- GeSi3O8 in No. 149, P312 order with 38% unlike pairs: PBE0 calculated energy band gap 7.20 eV
- NbTiSi4 in No. 38: DFT-PBEsol N(E) within ~0.2 eV of EF 0.419 states/eV per atom
- MgZn3O4 in No. 156, +2.4% biaxial strain in the (0001) plane: DFT-PBEsol effective mass of electrons 0.19 m₀
- zincblende gallium(III) arsenide: GFN1-xTB (tight binding) G_VRH 29.79 GPa, polycrystalline Young's modulus (Hill) 75.86 GPa, single-crystal elastic constant C11 83.79 GPa, single-crystal elastic constant C12 41.76 GPa, single-crystal elastic constant C44 37.64 GPa, νH 0.273 [expt.: shear modulus = 46.6 GPa, Young's modulus = 119 GPa (single crystal), C11 = 119 GPa (zincblende, 300 K, recommended value), C12 = 53.8 GPa (zincblende, 300 K, recommended value), C44 = 59.4 GPa (zincblende, single crystal, pure), Poisson's ratio = 0.24]
- V2TaTiC4 in No. 13, +0.75% biaxial strain in the (100) plane: GFN1-xTB (tight binding) (remark: doubtful: it relaxed to a cell whose proportions differ from the given one's by over 8%) total energy per atom referenced to zero strain 2.046 meV per atom, ⟨σ∥⟩ (tension positive) 4.665 GPa
- antifluorite magnesium plumbide, on the lattice of Mg2Sn: DFT-r2SCAN bulk modulus 48 GPa [expt.: unstrained Mg2Pb (Fm-3m): bulk modulus = 38.6 GPa (Voigt average from measured stiffnesses)]
- SrCoAl4 in No. 63: DFT-PBE volume per atom 18.9 A^3/atom
- tin(IV) selenide (SnSe2), 2D sheet, on the lattice of SnS2: DFT-HSE06 EA 4.88 eV
- GaBAs2 in No. 160, +1% biaxial strain in the (10-10) plane: CHGNet 0.3.0 (machine-learned potential) volume per atom 18.3 A^3/atom
- wurtzite mercuric telluride in No. 186, started as wurtzite: r2SCAN+rVV10 volume per atom 35.0 A^3/atom [expt.: HgTe (F-43m): volume = 33.50 Å³/atom (diffraction)]
- ScCdInO4 in No. 74: DFT (LDA) effective mass of electrons 0.25 m₀
- Ga3P2As in No. 156: DFT-PBEsol (remark: doubtful) static relative permittivity 13.7
- Fe4Co3Pt in No. 123, on the lattice of Fe4Co3Ni: AM05 N(E) within ~0.2 eV of EF 1.009 states/eV per atom, spin polarisation of the electronic states near the Fermi level -71.42 %, maximum local spin moment 2.669 μB
- MgCd4Se3Te2 in No. 160: PET-OMat-S (machine-learned potential) volume per atom 31.8 A^3/atom
- In6N5P in No. 156, +1.6% biaxial strain in the (0001) plane, other dimensions held: DFT-PBEsol N(E) within ~0.4 eV of EF 0.068 states/eV per atom, total energy per atom referenced to zero strain 6.606 meV per atom, ⟨σ∥⟩ (tension positive) 3.993 GPa
- TaNb3C4 in Cmmm: DFT-PBE volumetric mass density 9.363 g/cm^3, average nearest-neighbor distance ⟨dNN⟩ 2.236 Å, a-axis length 6.341 Å, unit-cell edge length b 8.969 Å, unit-cell edge length c 3.166 Å, average distance from the C site to its 6 nearest neighbors 2.241 Å
- orthorhombic zinc germanium nitride in No. 33: DFT-PBEsol (remark: doubtful: it includes the strain energy of another functional's geometry) ΔE relative to R3m -187.0 meV per atom
- hafnium titanate (HfTiO4) in No. 65: GW (G₀W₀@LDA) calculated smallest direct gap 3.930 eV
- Sn2Ge2Se3Te in No. 123: DFT-r2SCAN enthalpy of formation -0.19 eV/atom
- MgZn6O7 in No. 44, +2% biaxial strain in the (001) plane: PBE+D3(BJ) hole effective mass (harmonic mean over directions) 0.546 m₀, total energy per atom referenced to zero strain 1.941 meV per atom, ⟨σ∥⟩ (tension positive) 1.377 GPa
- anatase titania: SevenNet-l3i5 (machine-learned potential) lowest q = 0 optical phonon frequency ν_opt (minus sign if imaginary) 102.7 cm^-1
- Nb4AsP3 in Pmm2, +1% biaxial strain in the (001) plane: DFT-r2SCAN a-axis length 3.391 Å, unit-cell edge length b 3.408 Å, unit-cell edge length c 11.43 Å, volumetric mass density 6.781 g/cm^3, average nearest-neighbor distance ⟨dNN⟩ 2.554 Å, shortest center-to-vertex distance in the Nb coordination polyhedron 2.535 Å
- InGaSe2 in P63mc: GW (G₀W₀@PBE) calculated energy band gap 1.18 eV
- Sn3P2 in No. 224: DFT-r2SCAN calculated energy band gap 0.00 eV